DFT results

Q: What does HSE06@PBE give for the (100) surface of HfO2 (P42/nmc) (8.9 Å film)?
A: The computed Eg is 4.8 eV.
Measurements on bulk HfO2 (phase not stated) find a band gap of 5.8 eV (approximate).

Q: What does PBE+D3 give for the (100) surface of Na5Cl3Br2 (C2/m) (9.1 Å film)?
A: The computed Eg is 4.4 eV.

Task: estimate the HSE06 result for the (100) tetragonal tungsten(VI) oxide surface (P4/ncc, no. 130) (thickness t = 7.9 Å).
Answer: computed Eg 3.5 eV
When bulk WO3 (phase not stated) is measured, the band gap is 2.7 eV (indirect, approximate).

Q: What does PBE give for the (110) B2 TiZn surface (Pm-3m, no. 221) (thickness t = 11.0 Å)?
A: The computed Eg is 0.0 eV.

Q: What does HSE06@PBE give for the (100) surface of monoclinic InGaO3 (C2/m) (6.5 Å film) (remark: doubtful: differences from other cells or methods may come from unequal k-meshes, smearings or other settings)?
A: The computed Eg is 3.4 eV.
In the lab, bulk InGaO3 (β-Ga2O3 type, C2/m) shows a band gap of 3.3 eV (approximate).

Q: What does PW91 give for CoNiCu (Imm2, no. 44)?
A: The computed Eg is 0.0 eV.

Q: What does LDA (VWN) give for the (110) surface of TiTaC2 (P4/mmm) (13.3 Å film)?
A: The computed Eg is 0.0 eV.

Task: estimate the HSE06@PBE result for ordered Ge0.25Si0.75O2 (C2, no. 5).
Answer: computed Eg 6.7 eV

Task: estimate the GLLB-SC result for a free-standing 2D crystal of Sn2SiGeSe6S2.
Answer: computed Eg 0.8 eV

Q: What does HSE06+D3(BJ)-ATM give for Ga2ScAlO6 (P1, no. 1)?
A: The computed Eg is 4.9 eV.

Task: estimate the LDA result for the (11-20) ordered Hf0.5Zr0.5C surface (R-3m, no. 166) (thickness t = 5.0 Å).
Answer: computed Eg 0.0 eV

Task: estimate the PBEsol result for a free-standing 2D crystal of CdMnCl4.
Answer: computed Eg 1.9 eV

Q: What does PBEsol give for the (100) lanthanum copper oxyselenide surface (P4/nmm, no. 129) (thickness t = 8.0 Å)?
A: The computed Eg is 1.4 eV.
When bulk LaCuOSe (P4/nmm) is measured, the band gap is 2.8 eV (powder, diffuse reflectance absorption edge).

Task: estimate the PBEsol result for germania (C2221, no. 20).
Answer: computed Eg 3.4 eV
Measurements on GeO2 (rutile, P42/mnm) find an optical gap of 5.35 eV (direct-allowed transition).

Q: What does AM05 give for Ni6AlBi (Pmm2)?
A: The computed Eg is 0.0 eV.

Task: estimate the GLLB-SC result for ordered ZnSe0.5Te0.5 (P3m1, no. 156).
Answer: computed Eg 1.1 eV
As measured, ZnSe0.5Te0.5 (alloy, F-43m) has a band gap of 2.3 eV.